With PBE+D2, we obtain for SnSiGeO6 (space group P1) (remark: doubtful: it includes the strain energy of another functional's geometry) a formation energy per atom of -1.89 eV per atom.

Calculations on InGaAsSb (space group R3m) with GGA-PBE yield a formation energy per atom of -0.13 eV per atom.

Calculations on YSc3InN5 (space group I4mm) with GGA-PBEsol yield a formation energy per atom of -1.51 eV per atom.

Calculations on MnCrAl2O4Cl4 (space group Fmm2) with DFT-LDA (remark: doubtful: it includes the strain energy of another functional's geometry) yield a formation energy per atom of -2.17 eV per atom.

As measured, HfTiO4 (orthorhombic alpha-PbO2 type, disordered, Pbcn) has a formation enthalpy of -2034 kJ/mol (powder, 298 K, oxide-melt solution calorimetry with tabulated oxide enthalpies). With GGA-PBE, we obtain for ordered Hf0.5Ti0.5O2 (space group I4_1/a) (remark: doubtful: it includes the strain energy of another functional's geometry) a formation energy per atom of -3.20 eV per atom.

Calculations on Mn3TiNb2P6 (space group P-31m) with SevenNet-0 (machine-learned potential) yield a formation energy per atom of -0.79 eV per atom.

Calculations on a nanosheet of As4P3I3 (space group Cm) (1 layer) with PBE+D4 (remark: doubtful: it includes the strain energy of another functional's geometry) yield a formation energy per atom of -0.01 eV per atom.

Calculations on Zr2TiPdSi4 (space group Pm) with DFT-LDA (remark: doubtful: it includes the strain energy of another functional's geometry) yield a formation energy per atom of -0.73 eV per atom.

Calculations on SnGe2N4 (space group I-42d) with optB88-vdW yield a formation energy per atom of -0.02 eV per atom.

With GGA-PBEsol, we obtain for Pd3Ni3Ge2Si (space group Pm) a formation energy per atom of -0.51 eV per atom.

Calculations on Mo3Sn (space group P63/mmc) with GGA-PBE (remark: doubtful: it includes the strain energy of another functional's geometry) yield a formation energy per atom of 0.19 eV per atom.

With PET-MAD-S 1.6 (machine-learned potential), we obtain for Ga4B2Sb5P (space group P1) a formation energy per atom of 0.00 eV per atom.

Calculations on ordered Mg0.5Zn0.5O (space group Pmc2_1) with GGA-PBE yield a formation energy per atom of -2.06 eV per atom.

With GGA-PBE, we obtain for Y2CoAgSb2 (space group R3m) (remark: doubtful: it includes the strain energy of another functional's geometry) a formation energy per atom of -0.64 eV per atom.

Experiment gives Ga2O3 (C2/m) a formation enthalpy of -2.26 eV/atom (298 K). With SCAN, we obtain for Ga2O3 (space group R-3) (remark: doubtful: it includes the strain energy of another functional's geometry) a formation energy per atom of -2.01 eV per atom.

With PW91, we obtain for ZrGe2SiO8 (space group Pmmm) a formation energy per atom of -2.23 eV per atom.